First-principles data

At the PBEsol level, rubidium chromium fluoride (Rb$_2$CrF$_4$) [I4/mmm] shows a bulk modulus of 42 GPa.

At the PBEsol level, TaCo3Zn2 [P4/mmm] shows a stiffness matrix element C13 of 142.4 GPa, a stiffness matrix element C33 of 298.1 GPa, a stiffness matrix element C44 of 96.23 GPa, a largest local spin magnetic moment μ$_{spin}$ of 0.150 Bohr magnetons, a ν$_{VRH}$ of 0.327 and a polycrystalline P-wave velocity of 5.257 km/s.

At the HISS level, the Co-Ni compound CoNi$_7$ [Fm$\bar{3}$m] (in the CoIr$_7$ lattice) (remark: doubtful; without LO-TO splitting) shows a top zone-centre optical mode of 192 cm⁻¹.

According to PBEsol, Pb4Se2STe [Pm] (remark: doubtful) has a mean clamped-ion dielectric constant of 12.67 and an isotropically averaged refractive index n(λ → ∞) of 3.559.

At the TASK level, Na$_4$AuBr$_2$Cl [P2/m] shows an average electron effective mass of 0.42 m_0.

Experimentally, unstrained NbN (phase not stated) has a resistivity of 58 μΩ cm. At the r2SCAN level, delta′-niobium mononitride [P6$_3$/mmc] (+0.8% [0001] uniaxial strain) shows a resistivity ρ at 300 K of 19.2 micro-ohm cm.

In experiments on LiGaS2 (orthorhombic Pna21), the band gap is 4.15 eV (single crystal, optical absorption). At the evGW@r²SCAN level, lithium gallium sulfide [I$\bar{4}$2d] shows a calculated direct band gap of 5.392 eV.

At the optB88-vdW level, Cs2LiSb [F-43m] shows a hole eff. mass (directional harmonic avg.) of 0.762 m_0.